Calculated properties

We ran GGA-PBEsol on MgSn4Se5 in R-3m (+0.5% biaxial strain in the (0001) plane) (remark: without LO-TO splitting) and found that its highest zone-center phonon is 224 cm⁻¹. When AuGaTe2 in I-42d, tetragonal is calculated with r²SCAN (remark: without LO-TO splitting), the highest zone-center phonon is 199 cm⁻¹. We ran r²SCAN on MAX-phase InNZr2 (biaxially strained by +0.75% in the (0001) plane) (remark: without LO-TO splitting) and found that its highest zone-center phonon is 496 cm⁻¹. When LiNiScSi in F-43m, cubic ((001) in-plane biaxial strain of +2.4%, no out-of-plane cell relaxation) is calculated with rev-vdW-DF2 (remark: without LO-TO splitting), the highest zone-center phonon is 427 cm⁻¹. We ran PET-OMAD-S (machine-learned potential) on CsH4KN2 in Pm, monoclinic (remark: without LO-TO splitting) and found that its highest zone-center phonon is 3344 cm⁻¹. We ran GGA-PBEsol on GeTi5 in Cmmm, orthorhombic (cell parameters taken from Ti5Sn) (remark: without LO-TO splitting) and found that its highest zone-center phonon is 255 cm⁻¹. When Cu2CdSiSeTe3 in Cm is calculated with PET-MAD-S 1.6 (machine-learned potential) (remark: without LO-TO splitting), the highest zone-center phonon is 360 cm⁻¹. We ran GGA-PBEsol on cubic F3KZn (under 15 GPa) (remark: without LO-TO splitting) and found that its highest zone-center phonon is 569 cm⁻¹. Experimentally, F3KZn (Pm-3m) at ambient pressure has a highest zone-centre phonon of 408.1 cm⁻¹ (single crystal, infrared reflectivity at room temperature). We ran r²SCAN on CdLiNaO2 in C2/m, monoclinic (biaxially strained by +0.75% in the (001) plane) (remark: without LO-TO splitting) and found that its highest zone-center phonon is 556 cm⁻¹. When MAX-phase CGaNb2 (biaxially strained by -0.75% in the (0001) plane) is calculated with HSE (remark: without LO-TO splitting), the highest zone-center phonon is 670 cm⁻¹. We ran r²SCAN on CoSi2Zr2 in C2/m, monoclinic (uniaxial strain ∥ [100]: -1%) (remark: without LO-TO splitting) and found that its highest zone-center phonon is 423 cm⁻¹. When CCl2Lu2 in R-3m, rhombohedral is calculated with rVV10 (remark: without LO-TO splitting), the highest zone-center phonon is 531 cm⁻¹.